Cu2ScGaO4 (P-3m1, #164) | AM05+U | hole conductivity effective mass (directional harmonic mean) 3.024 mₑ | Hill-averaged shear modulus GH 47.67 GPa | Young's modulus (Voigt–Reuss–Hill average) 129.1 GPa | elastic stiffness constant C11 211.8 GPa | elastic stiffness constant C12 78.21 GPa
GaAl3N4 (P3m1) | GW (G₀W₀@PBE) | calculated minimum direct band gap 4.834 eV [lab value: Al0.75Ga0.25N (alloy, wurtzite, P63mc): band gap = 5.25 eV (film, 300 K, deep-UV photoluminescence)]
Ba2ZrSnO6 (P4/mmm, #123) | MACE-MPA-0 (machine-learned potential) | V/N 15.0 Å3/atom
Ag3Hg (Pm-3m) | PBEsol | V/N 17.6 Å3/atom
1T-titanium diselenide, +1.5% (0001) biaxial strain, out-of-plane dimension fixed | LDA | N(E) within ~0.2 eV of EF 0.321 states/eV per atom | Fermi-surface average of vF 3.908 10⁵ m/s | E_strain 4.181 meV atom⁻¹ | mean in-plane stress (negative in compression) 2.236 GPa
Sn7Si5 (P3m1, #156), ε_[11-20] = +1.2%, uniaxial | PBEsol | average transverse strain -0.373 %
Hg6SeTe5 (Cmmm) | PET-MAD-S 1.6 (machine-learned potential) | ΔHf -0.06 eV/atom
SnWO5 (I4mm, #107) | PBEsol | ΔHf -1.74 eV/atom
Li2CrCoP2 (P-4m2, #115) | PET-OMat-S (machine-learned potential) | ΔHf -0.62 eV/atom
potassium hexafluorogermanate (K2GeF6) (P-3m1, #164), ε_[0001] = -1.5%, uniaxial | PBEsol | average transverse strain 0.265 %
Ga2AlP3 (Cmc21, #36) | PBEsol | length of lattice vector a 3.843 Å | b 19.95 Å | c 6.326 Å | crystallographic density Dx 3.552 g/cc | mean nearest-neighbour (NN) spacing 2.354 Å | minimum first-shell distance around Ga 2.350 Å
LuYHg6 (R-3m, #166) | WC | N(E) within ~0.2 eV of EF 0.383 states/eV per atom
CrPtO2 (C2/m), +1% biaxial strain in the (010) plane | PBEsol | length of lattice vector a 4.882 Å | b 2.877 Å | c 6.367 Å | crystallographic density Dx 10.68 g/cc | mean nearest-neighbour (NN) spacing 1.973 Å | minimum first-shell distance around O 1.958 Å
Zr6Fe16Si7 (Fm-3m) | PBE | net spin moment 0.18 μ_B/atom
ScSb3SeTe5, nanosheet | LDA | calculated minimum direct band gap 1.100 eV
ZrSbS2 (Pmm2, #25) | PBE | V/N 22.6 Å3/atom
S (Pm-3m) | PBEsol | crystallographic density Dx 3.248 g/cc | mean nearest-neighbour (NN) spacing 2.540 Å | length of lattice vector a 2.540 Å | ⟨dNN⟩ (S site, 6-fold coordination) 2.540 Å [lab value: S (octahedral (orthorhombic), Fddd): density = 2.07 g/cm³ (273 K)]
BaGa2Al2 (Imm2, #44) | PBEsol | N(E) within ~0.2 eV of EF 0.250 states/eV per atom
W3MoS5Se3 (Pm, #6) | rev-vdW-DF2 | length of lattice vector a 5.566 Å | b 3.219 Å | c 12.74 Å | crystallographic density Dx 7.600 g/cc | mean nearest-neighbour (NN) spacing 2.445 Å | cell angle beta (conventional cell) 90.46 degrees
InGaNSb (Pmm2, #25) | optB88-vdW (remark: doubtful: it includes the strain energy of another functional's geometry) | ΔHf 0.11 eV/atom
LaLuAl2O6 (I-42m, #121), +2% (001) biaxial strain | r2SCAN | electron effective mass m* 0.73 mₑ
gallium phosphide (GaP) (R-3m, #166) | GW (G₀W₀@PBEsol) | calculated minimum direct band gap 1.735 eV [lab value: GaP (F-43m): smallest direct gap = 2.78 eV (E0 end point of the alloy series)]
CoPt3Ni2 (C2/m), +0.75% biaxial strain in the (001) plane | PBEsol | V/N 13.1 Å3/atom
As4N3F3 (C2/m, #12) | r2SCAN (remark: doubtful: it includes the strain energy of another functional's geometry) | ΔHf -0.35 eV/atom